C22H2F10O2S3 (P-1): theory against experiment

Volume. Calculations give 12.73 Å³/atom with SevenNet-l3i5+D3(BJ) (machine-learned potential) and 12.45 Å³/atom with rVV10. Measurements give 12.86 Å³/atom (150 K, diffraction).